First-principles data

[PBEsol] Ta4ZrN5 (P-6m2, hexagonal): computed band gap = 0.0 eV
[AM05] Hf2ZrTiO8 (Pmm2): computed band gap = 2.3 eV
[LDA] V2Se3Te (Pmn21, orthorhombic): computed band gap = 0.0 eV
[r2SCAN] TiAl2 (Cmmm, orthorhombic), same cell size and shape as MoAl2: computed band gap = 0.0 eV
[PBEsol] Sc2InGaB2N6 (C2, monoclinic): computed band gap = 1.6 eV
[HSE06] BiScO3 (I4/mcm, tetragonal): computed band gap = 1.8 eV
[GW (G0W0 from PBE)] RbYS2 (R-3m, rhombohedral), +2% biaxial strain parallel to (11-20), zero out-of-plane strain: computed band gap = 3.9 eV; vs measured: RbYS2 (R-3m): band gap = 4.04 eV (doped, band edge in photoluminescence excitation)
[r2SCAN] ScTlS2 (P63/mmc, hexagonal), shear strain of +5.4% between the [0001] and [1-100] directions: computed band gap = 1.1 eV; vs measured: unstrained ScTlS2 (P63/mmc): band gap = 1.51 eV (optical)